First-principles data

Compound	Space group	Functional	Result	experiment
CaBi2SeS3	R3m	PET-MAD, harmonic (on a structure that the potential relaxed and DFT didn't)	frequency of the softest zone-centre optic mode with a machine-learning interatomic potential (negative when imaginary) 30 cm^-1; highest Γ-point phonon frequency without LO-TO splitting (machine-learning potential) 271 cm^-1; phonon ω_min over cell-doubling q (ML potential, < 0 if imaginary) 14 cm^-1; wavenumber of the largest imaginary mode from a machine-learned force field (written as negative, 0 if absent) 0 cm^-1; upper limit of the phonon spectrum predicted by an ML potential 289 cm^-1; mean phonon frequency ⟨ω⟩ (MLIP) 146 cm^-1	-
NaMnFeF7	C2/c	PET-OMat, harmonic (on a structure that the potential relaxed and DFT didn't)	frequency of the softest zone-centre optic mode with a machine-learning interatomic potential (negative when imaginary) -28 cm^-1; highest Γ-point phonon frequency without LO-TO splitting (machine-learning potential) 602 cm^-1; phonon ω_min over cell-doubling q (ML potential, < 0 if imaginary) -7 cm^-1; wavenumber of the largest imaginary mode from a machine-learned force field (written as negative, 0 if absent) -28 cm^-1; upper limit of the phonon spectrum predicted by an ML potential 634 cm^-1	-
LiSrVO4	I-4	PET-MAD, harmonic (on a structure that the potential relaxed and DFT didn't)	frequency of the softest zone-centre optic mode with a machine-learning interatomic potential (negative when imaginary) 151 cm^-1; highest Γ-point phonon frequency without LO-TO splitting (machine-learning potential) 836 cm^-1; phonon ω_min over cell-doubling q (ML potential, < 0 if imaginary) 77 cm^-1; wavenumber of the largest imaginary mode from a machine-learned force field (written as negative, 0 if absent) 0 cm^-1; upper limit of the phonon spectrum predicted by an ML potential 909 cm^-1; mean phonon frequency ⟨ω⟩ (MLIP) 382 cm^-1	-
K2ZnTe2	I4/mmm	PET-MAD, harmonic (on a structure that the potential relaxed and DFT didn't)	frequency of the softest zone-centre optic mode with a machine-learning interatomic potential (negative when imaginary) 37 cm^-1; highest Γ-point phonon frequency without LO-TO splitting (machine-learning potential) 312 cm^-1; phonon ω_min over cell-doubling q (ML potential, < 0 if imaginary) 15 cm^-1; wavenumber of the largest imaginary mode from a machine-learned force field (written as negative, 0 if absent) 0 cm^-1; upper limit of the phonon spectrum predicted by an ML potential 333 cm^-1; mean phonon frequency ⟨ω⟩ (MLIP) 95 cm^-1	-
Li3PS4	P-43m	a learned potential, harmonic, on a structure that the potential relaxed and DFT didn't	frequency of the softest zone-centre optic mode with a machine-learning interatomic potential (negative when imaginary) 89 cm^-1; highest Γ-point phonon frequency without LO-TO splitting (machine-learning potential) 596 cm^-1; phonon ω_min over cell-doubling q (ML potential, < 0 if imaginary) 29 cm^-1; wavenumber of the largest imaginary mode from a machine-learned force field (written as negative, 0 if absent) 0 cm^-1; upper limit of the phonon spectrum predicted by an ML potential 611 cm^-1; mean phonon frequency ⟨ω⟩ (MLIP) 289 cm^-1	-
BaAu(CN)3	P4/nmm	PET-MAD, harmonic (on a structure that the potential relaxed and DFT didn't)	frequency of the softest zone-centre optic mode with a machine-learning interatomic potential (negative when imaginary) -76 cm^-1; highest Γ-point phonon frequency without LO-TO splitting (machine-learning potential) 2166 cm^-1; phonon ω_min over cell-doubling q (ML potential, < 0 if imaginary) -85 cm^-1; wavenumber of the largest imaginary mode from a machine-learned force field (written as negative, 0 if absent) -85 cm^-1; upper limit of the phonon spectrum predicted by an ML potential 2166 cm^-1	-
CsAlCl4	I-4	PET-MAD, harmonic (on a structure that the potential relaxed and DFT didn't)	frequency of the softest zone-centre optic mode with a machine-learning interatomic potential (negative when imaginary) 41 cm^-1; highest Γ-point phonon frequency without LO-TO splitting (machine-learning potential) 483 cm^-1; phonon ω_min over cell-doubling q (ML potential, < 0 if imaginary) 21 cm^-1; wavenumber of the largest imaginary mode from a machine-learned force field (written as negative, 0 if absent) 0 cm^-1; upper limit of the phonon spectrum predicted by an ML potential 517 cm^-1; mean phonon frequency ⟨ω⟩ (MLIP) 171 cm^-1	CsAlCl4 (Pnma): highest zone-centre phonon 503 cm⁻¹ (Raman)
KNb(AsO4)2	C2/m	a learned potential, harmonic, on a structure that the potential relaxed and DFT didn't	frequency of the softest zone-centre optic mode with a machine-learning interatomic potential (negative when imaginary) 63 cm^-1; highest Γ-point phonon frequency without LO-TO splitting (machine-learning potential) 1023 cm^-1; phonon ω_min over cell-doubling q (ML potential, < 0 if imaginary) -47 cm^-1; wavenumber of the largest imaginary mode from a machine-learned force field (written as negative, 0 if absent) -47 cm^-1; upper limit of the phonon spectrum predicted by an ML potential 1023 cm^-1	-
LiVO2	Cmcm	PET-OMat, harmonic (on a structure that the potential relaxed and DFT didn't)	frequency of the softest zone-centre optic mode with a machine-learning interatomic potential (negative when imaginary) -46 cm^-1; highest Γ-point phonon frequency without LO-TO splitting (machine-learning potential) 633 cm^-1; phonon ω_min over cell-doubling q (ML potential, < 0 if imaginary) -33 cm^-1; wavenumber of the largest imaginary mode from a machine-learned force field (written as negative, 0 if absent) -46 cm^-1; upper limit of the phonon spectrum predicted by an ML potential 638 cm^-1	-
Rb6V11O28	P1	a learned potential, harmonic, on a structure that the potential relaxed and DFT didn't	frequency of the softest zone-centre optic mode with a machine-learning interatomic potential (negative when imaginary) 47 cm^-1; highest Γ-point phonon frequency without LO-TO splitting (machine-learning potential) 1013 cm^-1; phonon ω_min over cell-doubling q (ML potential, < 0 if imaginary) 30 cm^-1; wavenumber of the largest imaginary mode from a machine-learned force field (written as negative, 0 if absent) 0 cm^-1; upper limit of the phonon spectrum predicted by an ML potential 1020 cm^-1; mean phonon frequency ⟨ω⟩ (MLIP) 365 cm^-1	-
CaTiO3	R-3c	PET-MAD, harmonic (on a structure that the potential relaxed and DFT didn't)	frequency of the softest zone-centre optic mode with a machine-learning interatomic potential (negative when imaginary) -117 cm^-1; highest Γ-point phonon frequency without LO-TO splitting (machine-learning potential) 828 cm^-1; phonon ω_min over cell-doubling q (ML potential, < 0 if imaginary) 83 cm^-1; wavenumber of the largest imaginary mode from a machine-learned force field (written as negative, 0 if absent) -117 cm^-1; upper limit of the phonon spectrum predicted by an ML potential 858 cm^-1	-
Cs2FeO(AsO4)	Ama2	a learned potential, harmonic, on a structure that the potential relaxed and DFT didn't	frequency of the softest zone-centre optic mode with a machine-learning interatomic potential (negative when imaginary) 33 cm^-1; highest Γ-point phonon frequency without LO-TO splitting (machine-learning potential) 887 cm^-1; phonon ω_min over cell-doubling q (ML potential, < 0 if imaginary) 11 cm^-1; upper limit of the phonon spectrum predicted by an ML potential 905 cm^-1	-
Ca2PbIrO6	P21	a learned potential, harmonic, on a structure that the potential relaxed and DFT didn't	frequency of the softest zone-centre optic mode with a machine-learning interatomic potential (negative when imaginary) 58 cm^-1; highest Γ-point phonon frequency without LO-TO splitting (machine-learning potential) 705 cm^-1; phonon ω_min over cell-doubling q (ML potential, < 0 if imaginary) 24 cm^-1; wavenumber of the largest imaginary mode from a machine-learned force field (written as negative, 0 if absent) 0 cm^-1; upper limit of the phonon spectrum predicted by an ML potential 705 cm^-1; mean phonon frequency ⟨ω⟩ (MLIP) 308 cm^-1	-
InSeI	P3m1	a learned potential, harmonic, on a structure that the potential relaxed and DFT didn't	frequency of the softest zone-centre optic mode with a machine-learning interatomic potential (negative when imaginary) 39 cm^-1; highest Γ-point phonon frequency without LO-TO splitting (machine-learning potential) 197 cm^-1; phonon ω_min over cell-doubling q (ML potential, < 0 if imaginary) 17 cm^-1; wavenumber of the largest imaginary mode from a machine-learned force field (written as negative, 0 if absent) 0 cm^-1; upper limit of the phonon spectrum predicted by an ML potential 223 cm^-1; mean phonon frequency ⟨ω⟩ (MLIP) 112 cm^-1	-
Mg4HgS5	P-3m1	PET-MAD, harmonic (on a structure that the potential relaxed and DFT didn't)	frequency of the softest zone-centre optic mode with a machine-learning interatomic potential (negative when imaginary) -54 cm^-1; highest Γ-point phonon frequency without LO-TO splitting (machine-learning potential) 430 cm^-1; phonon ω_min over cell-doubling q (ML potential, < 0 if imaginary) -54 cm^-1; wavenumber of the largest imaginary mode from a machine-learned force field (written as negative, 0 if absent) -54 cm^-1; upper limit of the phonon spectrum predicted by an ML potential 430 cm^-1	-
ZrVF6	Fm-3m	PET-OMat, harmonic (on a structure that the potential relaxed and DFT didn't)	frequency of the softest zone-centre optic mode with a machine-learning interatomic potential (negative when imaginary) 36 cm^-1; highest Γ-point phonon frequency without LO-TO splitting (machine-learning potential) 622 cm^-1; phonon ω_min over cell-doubling q (ML potential, < 0 if imaginary) 38 cm^-1; wavenumber of the largest imaginary mode from a machine-learned force field (written as negative, 0 if absent) 0 cm^-1; upper limit of the phonon spectrum predicted by an ML potential 627 cm^-1; mean phonon frequency ⟨ω⟩ (MLIP) 265 cm^-1	-